Calculated properties

Within r²SCAN, brucite MgO2H2 (space group P-3m1) is found to have a rigidity modulus of 42 GPa and a Young's modulus of 99 GPa. Measurements on it find a shear modulus of 35.8 GPa (Brillouin elastic constants).

RhPt3Zn4 (space group Im-3m) was studied in PBE, where its rigidity modulus equals 59.4 GPa and its Young's modulus equals 160 GPa.

Within PBE, AlO2H (space group Pmn2_1) is found to have a rigidity modulus of 130 GPa and a Young's modulus of 302 GPa. Experiment gives it a shear modulus of 145.2 GPa (single crystal, Brillouin scattering).

TaTiNa2O5F (space group Pc) was studied in r²SCAN, where its rigidity modulus equals 87.5 GPa and its Young's modulus equals 212 GPa.

Ti3MoC2Se2 (space group P21/m) was studied in PBE, where its rigidity modulus equals 100 GPa and its Young's modulus equals 249 GPa.

Within r²SCAN, SnSb2 (space group P-3m1) is found to have a rigidity modulus of 28 GPa and a Young's modulus of 72 GPa.

Ni6Si2B (space group P-62m) was studied in r²SCAN, where its rigidity modulus equals 86.7 GPa and its Young's modulus equals 232 GPa.

Within r²SCAN, PbPdTh (space group P-62m) is found to have a rigidity modulus of 33 GPa and a Young's modulus of 89 GPa.

ThB2C2 (space group P4/mbm) was studied in r²SCAN, where its rigidity modulus equals 145 GPa and its Young's modulus equals 353 GPa.

Al2EuLaO6 (space group Imm2) was studied in r²SCAN, where its rigidity modulus equals 121 GPa and its Young's modulus equals 303 GPa.

Ir2CaB2 (space group Fddd) was studied in PBE, where its rigidity modulus equals 60 GPa and its Young's modulus equals 162 GPa.

BeCoSi (space group P4/nmm) was studied in r²SCAN, where its rigidity modulus equals 77 GPa and its Young's modulus equals 198 GPa.

Within r²SCAN, InTi3 (space group Pmmn) is found to have a rigidity modulus of 57 GPa and a Young's modulus of 146 GPa.

Ti2InB2 (space group P-6m2) was studied in r²SCAN, where its rigidity modulus equals 127.6 GPa and its Young's modulus equals 301 GPa.

Within r2SCAN+rVV10, BiK3Br6 (space group P2_1/c) is found to have a rigidity modulus of 6 GPa and a Young's modulus of 15 GPa.

Co2ThSi2 (space group I4/mmm) was studied in r²SCAN, where its rigidity modulus equals 92 GPa and its Young's modulus equals 232 GPa.

LaAu2ZnSi (space group I4mm) was studied in r²SCAN, where its rigidity modulus equals 39.1 GPa and its Young's modulus equals 104 GPa.

Within r²SCAN, VB2 (space group R-3m) is found to have a rigidity modulus of 242 GPa and a Young's modulus of 562 GPa. As measured, VB2 (P6/mmm) has a Young's modulus of 510 GPa.

Within PBE, CaAs2O6 (space group P-31m) is found to have a rigidity modulus of 63.2 GPa and a Young's modulus of 160 GPa.

Within PBE, VPt3 (space group Pm-3m) (no spin) is found to have a rigidity modulus of 97 GPa and a Young's modulus of 258 GPa.

Within r²SCAN, InZr4Ge7 (space group I-4m2) is found to have a rigidity modulus of 75.5 GPa and a Young's modulus of 186 GPa.

PbIrLaH2 (space group P6_3/mmc) was studied in r²SCAN, where its rigidity modulus equals 32 GPa and its Young's modulus equals 86 GPa.

Within r2SCAN+rVV10, beta-As2Te3 (space group R-3m) is found to have a rigidity modulus of 23 GPa and a Young's modulus of 55 GPa.

CrTiGe (space group P-62m) was studied in r²SCAN, where its rigidity modulus equals 87 GPa and its Young's modulus equals 211 GPa.